| compound | space group | case | method | remark | result | experiment |
|---|---|---|---|---|---|---|
| Ti5NbRu6 | Immm | - | r²SCAN+D3(BJ) | - | D(E) averaged from about 0.4 eV below to about 0.4 eV above E$_F$ 0.391 states/eV per atom | - |
| tetragonal Cd$_4$HgTe$_5$ | No. 119 | (100)-oriented surface, 4.6 Å film | HSE06 | - | theoretical energy band gap 2.3 eV | bulk Cd4HgTe5 (alloy, F-43m): band gap 1.05 eV (300 K, optical transmission) |
| trigonal ZrNb$_3$Al$_2$C$_2$ | No. 156 | (11$\bar{2}$0)-oriented surface, 7.8 Å film | PBEsol | - | D(E) averaged from about 0.2 eV below to about 0.2 eV above E$_F$ 0.598 states/eV per atom | - |
| rhombohedral Sr$_2$La$_3$ScSn$_2$O$_{12}$ | No. 146 | - | MACE-MPA-0 (machine-learned potential) | - | formation energy from the elements -3.0 eV atom⁻¹ | - |
| tetragonal BaPt$_2$Al$_2$ | No. 139 | (101)-oriented surface, 8.0 Å film | PBEsol | doubtful | D(E) averaged from about 0.2 eV below to about 0.2 eV above E$_F$ 0.662 states/eV per atom | - |
| monoclinic HfSi$_2$ | No. 15 | lead dopant on a silicon site (Pb$_{Si}$) (next to 6 Hf and 2 Si), 1 in 20 | r2SCAN | - | substitutional energy 2.5 eV | - |
| monoclinic Ga$_3$Al$_2$As$_3$Sb$_2$ | No. 8 | - | HSE06 | - | atomic volume 25 Å^3/atom | - |
| MgTi4O8 | I-4m2 | neutral Mg-on-Ti antisite, 26-atom cell | HSE06 | doubtful: a missing or small moment may come from starting with too little spin, or none | D(E) averaged from about 0.4 eV below to about 0.4 eV above E$_F$ 0.194 states/eV per atom | - |
| tetragonal Mg$_5$La$_2$Y | No. 139 | - | PBEsol | - | bulk modulus B$_0$ 38 GPa | - |
| hexagonal Sc$_2$RuAl$_3$ | No. 194 | - | PBEsol | - | D(E) averaged from about 0.4 eV below to about 0.4 eV above E$_F$ 0.640 states/eV per atom | - |
| tetragonal BaSr$_8$Ca$_4$ | No. 87 | (100)-oriented surface, 14.8 Å film | r²SCAN+SOC | - | WF 2.6 eV | - |
| rhombohedral Ta$_3$WO$_6$ | No. 146 | hafnium dopant on a tantalum site (Hf$_{Ta}$) (site 3 of 3), 1 in 12 | mBEEF | doubtful: it includes the strain energy of another functional's geometry | substitutional energy -2.8 eV | - |
| body-centered cubic Nb | - | substitutional lutetium dopant (Lu$_{Nb}$), 1 in 32 | HSE12s | - | D(E) averaged from about 0.4 eV below to about 0.4 eV above E$_F$ 1.206 states/eV per atom | - |
| Co$_3$PtNi$_2$ | - | film with its surfaces parallel to the (001) planes, about 10 Å thick, with Cu for the outermost Co | r2SCAN | - | D(E) averaged from about 0.2 eV below to about 0.2 eV above E$_F$ 0.775 states/eV per atom; largest atomic spin magnetic moment 2.017 Bohr magnetons | - |
| Sr2Pt2GaAl | C2/c | neutral Ga vacancy, 24-atom cell, from the pure elements | PET-OMat-S (machine-learned potential) | - | defect formation energy 1.3 eV | - |
| LaRh2P2 | P3221 | neutral P interstitial, 30-atom cell | HSE06 | - | D(E) averaged from about 0.4 eV below to about 0.4 eV above E$_F$ 0.344 states/eV per atom | - |